{"compound": "Ni3N", "space_group": "P6_322, no. 182", "method": "PBEsol+DMFT at 600 K with a fixed double counting, paramagnetic", "DMFT gap in the paramagnetic phase [eV]": 0.0, "mass renormalisation factor within DMFT": 1.51, "electronic specific heat coefficient γ per formula unit from dynamical mean-field theory [mJ/(mol K²)]": 7.8, "maximum instantaneous local moment along a single axis (DMFT) [μ_B]": 1.07, "largest long-lived local moment along one axis in paramagnetic DMFT [μ_B]": 0.09}
{"compound": "MnCu2Ag", "space_group": "Fm-3m, no. 225", "system": "double counting: fixed, bands: r2scan, kelvin: 600", "method": "r2SCAN+DMFT at 600 K with a fixed double counting, paramagnetic", "DMFT gap in the paramagnetic phase [eV]": 0.0, "largest long-lived local moment along one axis in paramagnetic DMFT [μ_B]": 3.62, "maximum instantaneous local moment along a single axis (DMFT) [μ_B]": 3.73}
{"compound": "Th3AuC", "space_group": "Cmcm", "method": "PBEsol+DMFT at 600 K with a fixed double counting, paramagnetic", "DMFT gap in the paramagnetic phase [eV]": 0.0, "mass renormalisation factor within DMFT": 1.00, "electronic specific heat coefficient γ per formula unit from dynamical mean-field theory [mJ/(mol K²)]": 9.4, "maximum instantaneous local moment along a single axis (DMFT) [μ_B]": 0.64, "largest long-lived local moment along one axis in paramagnetic DMFT [μ_B]": 0.00}
{"compound": "full-Heusler Co2FeAl", "method": "r2SCAN+DMFT at 600 K with a fixed double counting, paramagnetic", "DMFT gap in the paramagnetic phase [eV]": 0.0, "maximum instantaneous local moment along a single axis (DMFT) [μ_B]": 2.77, "largest long-lived local moment along one axis in paramagnetic DMFT [μ_B]": 2.55}
{"compound": "YRh3B2", "space_group": "P6/mmm, no. 191", "method": "PBEsol+DMFT at 600 K with a fixed double counting, paramagnetic", "DMFT gap in the paramagnetic phase [eV]": 0.0, "mass renormalisation factor within DMFT": 1.08, "electronic specific heat coefficient γ per formula unit from dynamical mean-field theory [mJ/(mol K²)]": 5.8, "DMFT instantaneous local magnetic moment [μ_B]": 1.247, "DMFT local moment m_loc on long timescales [μ_B]": 0.05}
{"compound": "CrMnB2", "space_group": "Amm2, no. 38", "method": "r2SCAN+DMFT at 600 K with a fixed double counting, paramagnetic", "DMFT gap in the paramagnetic phase [eV]": 0.0, "maximum instantaneous local moment along a single axis (DMFT) [μ_B]": 2.17, "largest long-lived local moment along one axis in paramagnetic DMFT [μ_B]": 1.16}
{"compound": "Fe2Co2Al", "space_group": "R-3m, no. 166", "method": "r2SCAN+DMFT at 600 K with a fixed double counting, paramagnetic", "DMFT gap in the paramagnetic phase [eV]": 0.0, "maximum instantaneous local moment along a single axis (DMFT) [μ_B]": 2.46, "DMFT local moment m_loc on long timescales [μ_B]": 2.07}
{"compound": "Sc2TiN3", "space_group": "P-3m1, no. 164", "system": "double counting: following, bands: pbesol, kelvin: 600", "method": "PBEsol+DMFT at 600 K, paramagnetic", "DMFT gap in the paramagnetic phase [eV]": 0.0, "mass renormalisation factor within DMFT": 1.12, "electronic specific heat coefficient γ per formula unit from dynamical mean-field theory [mJ/(mol K²)]": 3.2, "DMFT local moment m_loc on long timescales [μ_B]": 0.09, "DMFT instantaneous local magnetic moment [μ_B]": 1.37}
{"compound": "Fe4Ti2O9", "space_group": "Cc", "system": "double counting: fixed, bands: pbesol, kelvin: 600", "method": "PBEsol+DMFT at 600 K with a fixed double counting, paramagnetic", "DMFT gap in the paramagnetic phase [eV]": 0.0, "largest long-lived local moment along one axis in paramagnetic DMFT [μ_B]": 4.17, "maximum instantaneous local moment along a single axis (DMFT) [μ_B]": 4.23}
{"compound": "TiNb2C2", "space_group": "C2/c", "method": "r2SCAN+DMFT at 600 K with a fixed double counting, paramagnetic", "DMFT gap in the paramagnetic phase [eV]": 0.0, "mass renormalisation factor within DMFT": 1.11, "electronic specific heat coefficient γ per formula unit from dynamical mean-field theory [mJ/(mol K²)]": 8.8, "DMFT instantaneous local magnetic moment [μ_B]": 1.689}
{"compound": "TiFeAs", "space_group": "Pnma, no. 62", "system": "double counting: fixed, bands: r2scan, kelvin: 600", "method": "r2SCAN+DMFT at 600 K with a fixed double counting, paramagnetic", "DMFT gap in the paramagnetic phase [eV]": 0.0, "DMFT local moment m_loc on long timescales [μ_B]": 1.18, "DMFT instantaneous local magnetic moment [μ_B]": 2.025}
{"compound": "Ba2MnO4", "space_group": "Pnma", "system": "double counting: following, bands: pbesol, kelvin: 600", "method": "PBEsol+DMFT at 600 K, paramagnetic", "DMFT gap in the paramagnetic phase [eV]": 0.6, "largest long-lived local moment along one axis in paramagnetic DMFT [μ_B]": 2.83, "maximum instantaneous local moment along a single axis (DMFT) [μ_B]": 3.05}
{"compound": "TmFe4B", "space_group": "P6/mmm", "method": "r2SCAN+DMFT at 600 K with a fixed double counting, paramagnetic", "remark": "4f levels left out; 4f moments left out", "DMFT gap in the paramagnetic phase [eV]": 0.0, "maximum instantaneous local moment along a single axis (DMFT) [μ_B]": 2.21, "largest long-lived local moment along one axis in paramagnetic DMFT [μ_B]": 1.49}
{"compound": "TiTaSi", "space_group": "Fddd, no. 70", "method": "r2SCAN+DMFT at 600 K with a fixed double counting, paramagnetic", "DMFT gap in the paramagnetic phase [eV]": 0.0, "mass renormalisation factor within DMFT": 1.11, "DMFT instantaneous local magnetic moment [μ_B]": 1.602, "DMFT local moment m_loc on long timescales [μ_B]": 0.09}
{"compound": "CaFe2O4-type NaTi2O4", "method": "r2SCAN+DMFT at 600 K with a fixed double counting, paramagnetic", "DMFT gap in the paramagnetic phase [eV]": 0.0, "DMFT instantaneous local magnetic moment [μ_B]": 1.261, "DMFT local moment m_loc on long timescales [μ_B]": 0.30}
{"compound": "HfW7", "space_group": "Im-3m", "method": "PBEsol+DMFT at 600 K with a fixed double counting, paramagnetic", "DMFT gap in the paramagnetic phase [eV]": 0.0, "mass renormalisation factor within DMFT": 1.06, "electronic specific heat coefficient γ per formula unit from dynamical mean-field theory [mJ/(mol K²)]": 6.9, "DMFT instantaneous local magnetic moment [μ_B]": 1.708, "DMFT local moment m_loc on long timescales [μ_B]": 0.04}
{"compound": "Sc4TiN5", "space_group": "C2/m, no. 12", "system": "double counting: following, bands: r2scan, kelvin: 600", "method": "r2SCAN+DMFT at 600 K, paramagnetic", "DMFT gap in the paramagnetic phase [eV]": 0.0, "mass renormalisation factor within DMFT": 1.06, "electronic specific heat coefficient γ per formula unit from dynamical mean-field theory [mJ/(mol K²)]": 4.0, "DMFT local moment m_loc on long timescales [μ_B]": 0.06, "DMFT instantaneous local magnetic moment [μ_B]": 1.315}
{"compound": "orthorhombic TiNiSi", "space_group": "Pnma, no. 62", "system": "double counting: fixed, bands: r2scan, kelvin: 300", "method": "r2SCAN+DMFT at 300 K with a fixed double counting, paramagnetic", "DMFT gap in the paramagnetic phase [eV]": 0.0, "mass renormalisation factor within DMFT": 1.20, "electronic specific heat coefficient γ per formula unit from dynamical mean-field theory [mJ/(mol K²)]": 0.7, "largest long-lived local moment along one axis in paramagnetic DMFT [μ_B]": 0.10, "maximum instantaneous local moment along a single axis (DMFT) [μ_B]": 1.60}
{"compound": "cubic Laves phase YCo2", "space_group": "Fd-3m", "method": "r2SCAN+DMFT at 600 K with a fixed double counting, paramagnetic", "DMFT gap in the paramagnetic phase [eV]": 0.0, "measured": "band gap 0 eV (a metal, no gap)"}
{"compound": "FeGa6Ge2", "space_group": "P-62m", "method": "r2SCAN+DMFT at 600 K with a fixed double counting, paramagnetic", "DMFT gap in the paramagnetic phase [eV]": 0.0, "mass renormalisation factor within DMFT": 1.30, "electronic specific heat coefficient γ per formula unit from dynamical mean-field theory [mJ/(mol K²)]": 11.9, "maximum instantaneous local moment along a single axis (DMFT) [μ_B]": 1.78, "largest long-lived local moment along one axis in paramagnetic DMFT [μ_B]": 0.47}
{"compound": "La3FeInS7", "space_group": "P6_3, no. 173", "system": "double counting: following, kelvin: 600", "method": "PBEsol+DMFT at 600 K, paramagnetic", "DMFT gap in the paramagnetic phase [eV]": 1.3, "largest long-lived local moment along one axis in paramagnetic DMFT [μ_B]": 3.80, "maximum instantaneous local moment along a single axis (DMFT) [μ_B]": 3.80}
{"compound": "La2NiGa", "space_group": "Amm2", "system": "double counting: fixed, bands: r2scan, kelvin: 600", "method": "r2SCAN+DMFT at 600 K with a fixed double counting, paramagnetic", "DMFT gap in the paramagnetic phase [eV]": 0.0, "mass renormalisation factor within DMFT": 1.06, "electronic specific heat coefficient γ per formula unit from dynamical mean-field theory [mJ/(mol K²)]": 9.3, "largest long-lived local moment along one axis in paramagnetic DMFT [μ_B]": 0.04, "maximum instantaneous local moment along a single axis (DMFT) [μ_B]": 1.00}
{"compound": "Sc3MnNi8", "space_group": "R3m, no. 160", "method": "PBEsol+DMFT at 600 K with a fixed double counting, paramagnetic", "DMFT gap in the paramagnetic phase [eV]": 0.0, "maximum instantaneous local moment along a single axis (DMFT) [μ_B]": 3.85, "largest long-lived local moment along one axis in paramagnetic DMFT [μ_B]": 3.74}
{"compound": "V2SiC", "space_group": "P6_3/mmc, no. 194", "method": "PBEsol+DMFT at 600 K with a fixed double counting, paramagnetic", "DMFT gap in the paramagnetic phase [eV]": 0.0, "mass renormalisation factor within DMFT": 1.19, "electronic specific heat coefficient γ per formula unit from dynamical mean-field theory [mJ/(mol K²)]": 6.5, "maximum instantaneous local moment along a single axis (DMFT) [μ_B]": 1.77, "largest long-lived local moment along one axis in paramagnetic DMFT [μ_B]": 0.10}
{"compound": "Fe3IrSi4", "space_group": "R3, no. 146", "method": "r2SCAN+DMFT at 600 K with a fixed double counting, paramagnetic", "DMFT gap in the paramagnetic phase [eV]": 0.0, "DMFT instantaneous local magnetic moment [μ_B]": 1.613, "DMFT local moment m_loc on long timescales [μ_B]": 0.39}
{"compound": "YCoGa3Ge", "space_group": "I4mm, no. 107", "method": "r2SCAN+DMFT at 600 K with a fixed double counting, paramagnetic", "DMFT gap in the paramagnetic phase [eV]": 0.0, "mass renormalisation factor within DMFT": 1.11, "DMFT instantaneous local magnetic moment [μ_B]": 1.359, "DMFT local moment m_loc on long timescales [μ_B]": 0.08}
{"compound": "Zr2Mo2C3", "space_group": "R-3m, no. 166", "system": "double counting: fixed, bands: pbesol, kelvin: 600", "method": "PBEsol+DMFT at 600 K with a fixed double counting, paramagnetic", "DMFT gap in the paramagnetic phase [eV]": 0.0, "mass renormalisation factor within DMFT": 1.10, "electronic specific heat coefficient γ per formula unit from dynamical mean-field theory [mJ/(mol K²)]": 9.1, "largest long-lived local moment along one axis in paramagnetic DMFT [μ_B]": 0.12, "maximum instantaneous local moment along a single axis (DMFT) [μ_B]": 1.76}
{"compound": "MnGaGe", "space_group": "P4/nmm, no. 129", "system": "double counting: fixed, bands: r2scan, kelvin: 300", "method": "r2SCAN+DMFT at 300 K with a fixed double counting, paramagnetic", "DMFT gap in the paramagnetic phase [eV]": 0.0, "largest long-lived local moment along one axis in paramagnetic DMFT [μ_B]": 2.21, "maximum instantaneous local moment along a single axis (DMFT) [μ_B]": 2.82}
{"compound": "MnFe2Sn3", "space_group": "Cmmm, no. 65", "method": "r2SCAN+DMFT at 600 K with a fixed double counting, paramagnetic", "DMFT gap in the paramagnetic phase [eV]": 0.0, "maximum instantaneous local moment along a single axis (DMFT) [μ_B]": 3.15, "DMFT local moment m_loc on long timescales [μ_B]": 2.83}
{"compound": "Ca2Mn2C3", "space_group": "C2/m", "method": "PBEsol+DMFT at 600 K with a fixed double counting, paramagnetic", "DMFT gap in the paramagnetic phase [eV]": 0.0, "mass renormalisation factor within DMFT": 1.27, "electronic specific heat coefficient γ per formula unit from dynamical mean-field theory [mJ/(mol K²)]": 13.3, "maximum instantaneous local moment along a single axis (DMFT) [μ_B]": 1.88, "largest long-lived local moment along one axis in paramagnetic DMFT [μ_B]": 0.29}
{"compound": "Ti2GeSi", "space_group": "P2_1/m, no. 11", "method": "r2SCAN+DMFT at 600 K with a fixed double counting, paramagnetic", "DMFT gap in the paramagnetic phase [eV]": 0.0, "mass renormalisation factor within DMFT": 1.16, "electronic specific heat coefficient γ per formula unit from dynamical mean-field theory [mJ/(mol K²)]": 2.2, "maximum instantaneous local moment along a single axis (DMFT) [μ_B]": 1.62, "largest long-lived local moment along one axis in paramagnetic DMFT [μ_B]": 0.09}
{"compound": "Ruddlesden-Popper Sr3Mn2O7", "system": "double counting: following, bands: pbesol, kelvin: 600", "method": "PBEsol+DMFT at 600 K, paramagnetic", "DMFT gap in the paramagnetic phase [eV]": 1.1, "largest long-lived local moment along one axis in paramagnetic DMFT [μ_B]": 2.93, "maximum instantaneous local moment along a single axis (DMFT) [μ_B]": 3.14}